DFT results

1. HfSnS4 (Cmmm), (001)-plane biaxial strain: -2%: GGA-PBE (remark: doubtful) density of states within about 0.2 eV of the Fermi level 0.092 states/eV per atom
2. PbZnS2 (P-6m2), external pressure of 1.5 GPa: PBE0@PBE calculated band gap 2.18 eV
3. Ca2SbPSe6 (Fm-3m): r²SCAN density of states within about 0.2 eV of the Fermi level 0.622 states/eV per atom
4. ferrous sulfide (P63/mmc): GGA-PBEsol calculated band gap 0.00 eV; vs lab value: FeS (P-62c): band gap = 0.1 eV (p-type)
5. tetragonal PbTiO3 (P4mm), +3.6% biaxial strain in the (100) plane, other dimensions held: GGA-PBEsol static dielectric constant 96.0; vs lab value: unstrained PbTiO3 (P4mm): static permittivity = 200 (ceramic, approximate)
6. In4Al2B2Sb3As5 (P1): SCAN (remark: doubtful: it includes the strain energy of another functional's geometry) formation energy -0.04 eV/atom
7. TaW2Mo2C5 (P3m1), sheared by +1.5% between the [1-100] and [0001] axes: GGA-PBE density of states within about 0.2 eV of the Fermi level 0.287 states/eV per atom, energy relative to the unstrained cell 1.761 meV/atom, shear stress 3.509 GPa
8. ZnAl2Se2Te2 (C2): GGA-PBEsol lattice constant a 8.060 Å, lattice constant b 11.21 Å, lattice constant c 5.785 Å, density 4.699 g/cm³, mean distance to the nearest neighbour 2.487 Å, β of the conventional cell 133.9 °
9. Hf3ZrN4 (Cmmm), (001)-plane biaxial strain: +2%: GGA-PBE lattice constant a 6.570 Å, lattice constant b 9.281 Å, lattice constant c 3.173 Å, density 11.72 g/cm³, mean distance to the nearest neighbour 2.273 Å, shortest distance from N to its first shell of neighbours 2.244 Å
10. NiZnTi2O6 (R3): GGA-PBEsol formation energy -2.33 eV/atom
11. Sn2OH2 (C2/m): rev-vdW-DF2 lattice constant a 9.050 Å, lattice constant b 7.691 Å, lattice constant c 4.879 Å, density 5.015 g/cm³, mean distance to the nearest neighbour 2.003 Å, β of the conventional cell 95.00 °
12. Li2ClI (P4mm): MACE-MPA-0+D3(BJ) (machine-learned potential) formation energy -1.70 eV/atom
13. Ga4O (P-43m): rev-vdW-DF2 density 5.496 g/cm³, mean distance to the nearest neighbour 2.037 Å, lattice constant a 4.466 Å, mean distance from the O site to its 4 nearest neighbours 2.037 Å
14. Li2PdP2O7 (Imma): HSE06@PBE calculated band gap 2.65 eV
15. FeCoNi (I4mm): r²SCAN net magnetic moment 1.79 μB/atom; vs lab value: Fe0.3333Co0.3333Ni0.3333 (alloy, Fm-3m): saturation moment per atom = 1.7 μB (5 K, SQUID magnetometry)
16. Cd2TiGeO6 (R3), (0001)-plane biaxial strain: -2%: SevenNet-0 (machine-learned potential) volume 11.8 Å³/atom
17. sinoite (disilicon dinitride oxide), +3% biaxial strain parallel to (100), zero out-of-plane strain: PBE+D3 calculated band gap 4.59 eV
18. Ir2PtNiSi4 (Pm): MACE-MPA-0 (machine-learned potential) volume 14.2 Å³/atom
19. akimotoite (magnesium metasilicate): GGA-PBE calculated smallest direct gap 6.234 eV; vs lab value: MgSiO3 (enstatite, Pbca): band gap = 8.8 eV (300 K, normal-incidence specular reflectance)
20. fcc cobalt: GGA-PBE net magnetic moment 1.65 μB/atom; vs lab value: saturation moment per atom = 1.7 μB (fcc, approximate value)
21. hexagonal BaZrSe3 (P63/mmc): GGA-PBE volume 29.0 Å³/atom
22. SiSSe (P3m1), keeping the GeSSe lattice: PBE+D3(BJ) mean distance to the nearest neighbour 2.423 Å, mean distance from the Si site to its 6 nearest neighbours 2.436 Å
23. AlBN2 (P3m1), external pressure of 5 GPa: MACE-MPA-0 (machine-learned potential) volume 8.1 Å³/atom
24. La2PtAuAl6 (Cm), external pressure of 1 GPa: r²SCAN (remark: doubtful) density of states within about 0.2 eV of the Fermi level 0.342 states/eV per atom
25. Sr2HfMnO6 (P4/mmm), external pressure of 10 GPa: GGA-PBEsol (remark: not the ground state) net magnetic moment 0.30 μB/atom
26. HgZnTe2 (P3m1): Stillinger-Weber (force field) volume 30.9 Å³/atom
27. Sn3Ge3N8 (R3): GGA-PBE shear modulus (Hill average) 58.63 GPa, Young's modulus (Hill average) 151.6 GPa, elastic constant C11 212.1 GPa, elastic constant C12 74.64 GPa, elastic constant C13 65.79 GPa
28. Ag3In3GaSb (Pm), keeping the Ag3In3SnSb lattice: r²SCAN density of states within about 0.2 eV of the Fermi level 0.309 states/eV per atom
29. scandium tantalate (Cmc21), (100)-plane biaxial strain: +0.8%: GGA-PBE volume 13.2 Å³/atom
30. Mn5FeSn2 (Amm2), keeping the Mn5FeGe2 lattice: GGA-PBEsol net magnetic moment 1.12 μB/atom
31. TaNbSiGe (Pmm2), external pressure of 3 GPa: r²SCAN density of states within about 0.2 eV of the Fermi level 0.333 states/eV per atom
32. Na3PtMnO4 (Cmcm): PBE+U formation energy -1.61 eV/atom